Calculated properties

Q: What does HSE06 hybrid DFT give for rhombohedral diindium trioxide?
A: The calculated direct band gap is 2.74 eV.
Experimentally, In2O3 (cubic bixbyite, Ia-3) has a band gap of 2.7 eV (single crystal, photoemission).

Task: estimate the HSE06 hybrid DFT result for LiAsF<sub>6</sub>·3H<sub>2</sub>O [P6<sub>3</sub>mc].
Answer: calculated direct band gap 6.27 eV

Q: What does HSE06 hybrid DFT give for calcium ethanedioate [Pmna]?
A: The calculated direct band gap is 4.99 eV.

Task: estimate the HSE06 hybrid DFT result for gadolinium disulfide [P2<sub>1</sub>/c].
Answer: calculated direct band gap 1.89 eV

Task: estimate the HSE06 hybrid DFT result for dithulium trisulfide [Pnma] (remark: 4f levels left out).
Answer: calculated direct band gap 1.35 eV

Task: estimate the HSE06 hybrid DFT result for BaBi2Nb2O9 [I4/mmm].
Answer: calculated direct band gap 3.24 eV and mass density 7.72 g/cc

Q: What does HSE06 hybrid DFT give for Sr<sub>2</sub>La<sub>2</sub>O<sub>5</sub> [Cmcm]?
A: The calculated direct band gap is 4.63 eV, the calculated band gap with SOC is 4.53 eV, the mass density is 5.65 g/cc and the E<sub>hull</sub> (compound itself excluded from the hull) is 63 meV/atom.

Task: estimate the HSE06 hybrid DFT result for CdAl<sub>4</sub>As<sub>4</sub>Se [R3m].
Answer: calculated direct band gap 2.42 eV and calculated band gap with SOC 2.12 eV

Q: What does r2SCAN+U give for iron(II) orthosilicate spinel?
A: The calculated direct band gap is 2.59 eV.

Task: estimate the r2SCAN meta-GGA result for In<sub>2</sub>TeS<sub>4</sub> [C2/m].
Answer: calculated direct band gap 1.04 eV

Task: estimate the HSE06+D3 result for ordered Hg<sub>0.2</sub>Cd<sub>0.8</sub>Te [R3m].
Answer: calculated direct band gap 1.13 eV, mass density 6.38 g/cc and E<sub>hull</sub> (compound itself excluded from the hull) 2 meV/atom
Measurements on Hg0.2Cd0.8Te (alloy, F-43m) find a band gap of 1.05 eV (300 K, optical transmission).

Q: What does HSE06 hybrid DFT give for kesterite-type copper zinc tin sulphide?
A: The calculated direct band gap is 1.34 eV.

Q: What does HSE06 hybrid DFT give for CsHoZnTe3 [Cmcm] (remark: 4f levels left out)?
A: The calculated direct band gap is 2.14 eV.
When CsHoZnTe3 (Cmcm) is measured, the band gap is 2.12 eV (orthorhombic, approximate).

Q: What does HSE06 hybrid DFT give for ScVTe<sub>2</sub>O<sub>8</sub> [P2<sub>1</sub>/c]?
A: The calculated direct band gap is 3.99 eV.

Q: What does HSE06 hybrid DFT give for SmBiO4 [I41/a] (remark: 4f levels left out)?
A: The calculated direct band gap is 2.75 eV.

Task: estimate the HSE06 hybrid DFT result for NaZn2InTe4 [I-42m].
Answer: calculated direct band gap 1.92 eV

Task: estimate the HSE06 hybrid DFT result for V<sub>2</sub>F<sub>7</sub> [Imma].
Answer: calculated direct band gap 2.72 eV

Q: What does HSE06 hybrid DFT give for Ba<sub>3</sub>SbBO<sub>3</sub> [P6<sub>3</sub>/mmc]?
A: The calculated direct band gap is 2.44 eV.

Task: estimate the r2SCAN+U result for Li<sub>3</sub>V(PO<sub>4</sub>)<sub>2</sub> [C2/m].
Answer: calculated direct band gap 1.74 eV

Q: What does r2SCAN+U give for olivine-type lithium iron(II) arsenate?
A: The calculated direct band gap is 2.18 eV.

Task: estimate the HSE06 hybrid DFT result for NiRhTeO6 [P42nm].
Answer: calculated direct band gap 1.55 eV and calculated band gap with SOC 1.47 eV

Q: What does r2SCAN meta-GGA give for TaSbO4 [P-1]?
A: The calculated direct band gap is 3.01 eV.
Measurements on TaSbO4 (Pna21) find a band gap of 3.7 eV (powder, diffuse reflectance).

Q: What does HSE06 hybrid DFT give for disilver dimolybdate [P-1]?
A: The calculated direct band gap is 3.06 eV.
Measurements on Ag2Mo2O7 (P-1) find a smallest direct gap of 2.71 eV (diffuse reflectance).

Q: What does HSE06 hybrid DFT give for LiYSiO<sub>4</sub> [P2<sub>1</sub>/c]?
A: The calculated direct band gap is 6.98 eV.

Q: What does HSE06 hybrid DFT give for CuCd<sub>2</sub>AlS<sub>4</sub> [I-4]?
A: The calculated direct band gap is 2.22 eV.

Q: What does HSE06 hybrid DFT give for Li<sub>3</sub>LuBr<sub>6</sub> [C2]?
A: The calculated direct band gap is 5.85 eV.

Task: estimate the HSE06 hybrid DFT result for ordered Ga<sub>0.5</sub>Al<sub>0.5</sub>N [Pna2<sub>1</sub>].
Answer: calculated direct band gap 4.44 eV and calculated band gap with SOC 4.44 eV

Task: estimate the HSE06 hybrid DFT result for baddeleyite-type niobium(V) oxynitride.
Answer: calculated direct band gap 2.94 eV, mass density 6.45 g/cc and E<sub>hull</sub> (compound itself excluded from the hull) -24 meV/atom
Experiment gives NbON (P21/c) a band gap of 2.1 eV (film).

Task: estimate the HSE06 hybrid DFT result for Sc4In2O9 [P-3c1].
Answer: calculated direct band gap 5.43 eV and calculated band gap with SOC 5.42 eV

Task: estimate the HSE06 hybrid DFT result for BaLaGaO4 [P212121].
Answer: calculated direct band gap 5.70 eV, calculated band gap with SOC 5.68 eV, mass density 6.35 g/cc and E<sub>hull</sub> (compound itself excluded from the hull) -1 meV/atom

Task: estimate the HSE06 hybrid DFT result for InTeS [P2<sub>1</sub>].
Answer: calculated direct band gap 1.26 eV

Q: What does HSE06+D3 give for (CH<sub>3</sub>NH<sub>3</sub>)<sub>2</sub>CdBr<sub>4</sub> [Cmce]?
A: The calculated direct band gap is 3.92 eV, the mass density is 2.76 g/cc and the E<sub>hull</sub> (compound itself excluded from the hull) is 52 meV/atom.